Within r²SCAN, Ca5Rh2 (space group C2/m) is found to have a mean atomic volume of 28.7 Å3/atom.

Within r²SCAN, CsH$_3$As$_4$O$_{12}$ (space group P1) is found to have a mean atomic volume of 13.4 Å3/atom.

Within r²SCAN, Li$_4$Er$_3$TmS$_8$ (space group R$\bar{3}$m) is found to have a mean atomic volume of 19.9 Å3/atom.

Within r²SCAN, NiPd$_{12}$Al$_3$ (space group P4/mmm) is found to have a mean atomic volume of 14.4 Å3/atom.

ScAg$_2$In (space group Fm$\bar{3}$m) was studied in r²SCAN, where its mean atomic volume equals 19.1 Å3/atom. Experiment gives it a volume of 18.97 Å³/atom (diffraction).

TiNb5Ru10B4 (space group P4/m) was studied in r²SCAN, where its mean atomic volume equals 13.1 Å3/atom.

Ge$_{13}$Si$_{18}$P (space group Pm) was studied in r²SCAN, where its mean atomic volume equals 21.0 Å3/atom.

LaZn$_{11}$Al (space group C2/m) was studied in r²SCAN, where its mean atomic volume equals 15.9 Å3/atom.

Within r²SCAN, Ca$_3$Pt$_3$Al (space group Cmcm) is found to have a mean atomic volume of 21.9 Å3/atom.

Within r2SCAN+rVV10, C$_{10}$H$_{12}$F$_6$O$_6$ (space group P2$_1$) is found to have a mean atomic volume of 8.9 Å3/atom.

Mn$_5$Al$_8$ (space group I$\bar{4}$3m) was studied in r²SCAN, where its mean atomic volume equals 14.2 Å3/atom.

La2EuB2N4 (space group Immm) was studied in r²SCAN, where its mean atomic volume equals 14.1 Å3/atom.

Ca$_2$PtIn$_6$ (space group P$\bar{3}$m1) was studied in r²SCAN, where its mean atomic volume equals 24.8 Å3/atom.

Mn$_2$Pd$_8$Te (space group Immm) was studied in r²SCAN, where its mean atomic volume equals 16.2 Å3/atom.

V$_2$InC (space group P6$_3$/mmc) was studied in r²SCAN, where its mean atomic volume equals 13.2 Å3/atom.

AlB2-type erbium disilicide was studied in r²SCAN, where its mean atomic volume equals 18.5 Å3/atom.

Ba$_2$Ag$_3$Zn$_4$Ga (space group P$\bar{4}$m2) was studied in r²SCAN, where its mean atomic volume equals 23.0 Å3/atom.

Within r2SCAN+U, NiGeAsO$_6$ (space group P$\bar{3}$1c) is found to have a mean atomic volume of 9.7 Å3/atom.

Y$_2$MgAg (space group P4/mmm) was studied in r²SCAN, where its mean atomic volume equals 25.5 Å3/atom.

MnAs$_2$O$_7$ (space group P2$_1$) was studied in r2SCAN+U, where its mean atomic volume equals 13.1 Å3/atom.

Li2PuF6 (space group P-31m) was studied in r²SCAN, where its mean atomic volume equals 11.9 Å3/atom.

Within r2SCAN+U+rVV10, RbFeRuCl6 (space group C2) is found to have a mean atomic volume of 27.6 Å3/atom.

Within r2SCAN+rVV10, ordered Cs$_{1.5}$K$_{0.5}$Te (space group P$\bar{4}$m2) is found to have a mean atomic volume of 55.0 Å3/atom.

Within r²SCAN, La3InSn6 (space group Cmmm) is found to have a mean atomic volume of 28.8 Å3/atom.

Ru$_2$MnSb (space group Fm$\bar{3}$m) was studied in r²SCAN, where its mean atomic volume equals 15.0 Å3/atom.

RbCaPuCl$_6$ (space group P$\bar{3}$1c) was studied in r2SCAN+rVV10, where its mean atomic volume equals 33.1 Å3/atom.

Ag2TeSeS2 (space group No. 9) was studied in r2SCAN+rVV10, where its mean atomic volume equals 23.4 Å3/atom.

Na6TiI8 (space group R-3m) was studied in r2SCAN+U+rVV10, where its mean atomic volume equals 34.0 Å3/atom.

Within r2SCAN+rVV10, dilithium tartrate (C$_4$H$_4$Li$_2$O$_6$) (space group C222$_1$) is found to have a mean atomic volume of 9.3 Å3/atom. Experimentally, it has a volume of 9.54 Å³/atom (120 K, diffraction).

Within r2SCAN+rVV10, HgThCl6 (space group R-3) is found to have a mean atomic volume of 28.0 Å3/atom.

Within r²SCAN, Zr$_3$Rh (space group Cmcm) is found to have a mean atomic volume of 20.9 Å3/atom.

PuAm$_4$O$_{10}$ (space group I4/mmm) was studied in r²SCAN, where its mean atomic volume equals 13.0 Å3/atom.